DFT results

* InCo4NiSe8 (F-43m): PBEsol+DMFT long-time d-shell moment in the paramagnet (maximum over sites) 0.285 μ_B, largest instantaneous d-shell magnetic moment 1.317 μ_B, ratio of the quasiparticle effective mass to the band mass 1.380
* AuC6F5 (Cmcm): r²SCAN+D3(BJ) computed bandgap 1.98 eV
* Ga5Ir2Ba (Immm): BEEF-vdW density of states N(E) averaged over approximately EF ± 0.2 eV 0.428 states/eV per atom
* La4As2SSe2 (C2/m), +2% [010] uniaxial strain, lateral dimensions fixed: DFT-HSE06 computed bandgap 0.00 eV
* Mg3AuCa (I4mm): MACE-MPA-0 (machine-learned potential) elastic modulus C44 20.37 GPa, polycrystalline Poisson's ratio ν (Hill average) 0.369
* hexagonal La2O3 (P-3m1), -2% biaxial strain in the (11-20) plane: DFT-PBEsol lattice parameter along the a axis 3.867 Å, cell length c 5.915 Å, density 6.925 g/cm^3, average nearest-neighbor distance ⟨dNN⟩ 2.397 Å, shortest O–neighbor distance in the first coordination shell 2.343 Å, longest center-to-vertex distance in the O coordination polyhedron 2.707 Å [measured: unstrained La2O3 (P-3m1): a = 3.93, c = 6.139 Å (powder X-ray diffraction), density = 6500 kg/m³, or 6.5 g/cm³]
* Ag5ZrSc4 (P4/mmm): vdW-DF3-opt1 density of states N(E) averaged over approximately EF ± 0.2 eV 0.946 states/eV per atom
* Zn5Se4Te (R3m): DFT-r2SCAN mean atomic volume 23.9 Å^3/atom